DFT results

- CuTaO3 (R-3c): GGA-PBEsol computed E_g 0.7 eV [expt.: band gap 2.23 eV (powder, diffuse reflectance)]
- nickel (Ni), (0001)-oriented film, approximately 10 Å thick, with Au on the outermost Ni sites: r²SCAN magnetic moment per atom 0.4 Bohr magnetons per atom
- ordered Sc0.6Al0.3In0.1N (Amm2): revPBE (remark: doubtful: it includes the strain energy of another functional's geometry) formation energy per atom -1.2 eV/atom
- ordered Zn0.5Hg0.5Se0.5Te0.5 (R3m), (11-20) slab, 4.3 Å thick: PBEsol+D3 (remark: doubtful: it includes the strain energy of another functional's geometry) surface energy γ 0.3 J/m^2
- CoNi2Si6 (Immm), iron substitutional on cobalt, 1/4 substitution: SCAN average DOS within approximately ±0.4 eV of the Fermi level 0.157 states/eV per atom
- ordered W0.25Mo0.75SeTe (P3m1), sulfur substitutional on tellurium (site 1 of 4), 1/16 substitution: rev-vdW-DF2 computed largest E_g near the Fermi energy 0.265 eV, computed energy separation between the highest filled and lowest empty states 0.265 eV
- CoFe (Cmmm), (1 0 0) slab, 8.5 Å thick: GGA-PBE magnetic moment per atom 2.3 Bohr magnetons per atom
- NaLiNb2O6 (R3), neutral Li vacancy, 40-atom cell: GGA-PBEsol computed largest E_g near the Fermi energy 2.898 eV, computed energy separation between the highest filled and lowest empty states 0.000 eV